DFT results

Cs2TeCl6(111) surface (space group Fm-3m), 11.6 Å thick film
functional: HSE06@PBE
calculated lowest direct bandgap: 3.442 eV

β-Li2SO4 (space group P21/c), (001) surface, 8.0 Å film
functional: HSE06@PBE
calculated lowest direct bandgap: 7.445 eV

In6TeSe2S3 (space group Cm), two-dimensional crystal, 1L
functional: HSE06 hybrid DFT
calculated lowest direct bandgap: 2.390 eV

GaAlO3 (space group R-3), (0001) surface, 17.9 Å film
functional: WC
calculated lowest direct bandgap: 3.525 eV
measured: GaAlO3 (alloy, R-3c): band gap = 6.45 eV (film, XPS energy-loss onset)

Ta2Mo2O11 (space group R-3m)
functional: HSE06@PBE
calculated lowest direct bandgap: 4.365 eV

Y2Si3N4O3 (space group P-421m)
functional: HSE06@PBE
calculated lowest direct bandgap: 4.846 eV

TiO2(B) (space group C2/m), (001) surface, 19.0 Å film
functional: HSE06 hybrid DFT
calculated lowest direct bandgap: 4.218 eV
measured: bulk TiO2 (anatase, I41/amd): smallest direct gap = 3.5 eV

lonsdaleite (C) (space group P63/mmc), (0001) facet, 6.2 Å slab, dangling bonds saturated with H
functional: LAK
calculated lowest direct bandgap: 3.025 eV
measured: C (Fd-3m): smallest direct gap = 7.06 eV (extrapolated to 0 K, by spectroscopic ellipsometry, on type IIa diamond, or 7.14 eV by another analysis of the spectra)

In2GaAs3 (space group I-4m2), (100) surface, 6.3 Å film
functional: HSE03
calculated lowest direct bandgap: 1.264 eV

rock-salt AgCl (space group Fm-3m)
functional: r2SCAN+rVV10
calculated lowest direct bandgap: 3.686 eV
measured: smallest direct gap = 5.1 eV (roughly, at an unstated temperature, from the absorption edge)

Na4H3F(110) surface (space group P4/mmm), 7.1 Å thick film
functional: HSE06@PBE
calculated lowest direct bandgap: 4.360 eV

SnPS3 (space group R-3), two-dimensional crystal, 2-layer stack
functional: rev-vdW-DF2
calculated lowest direct bandgap: 1.734 eV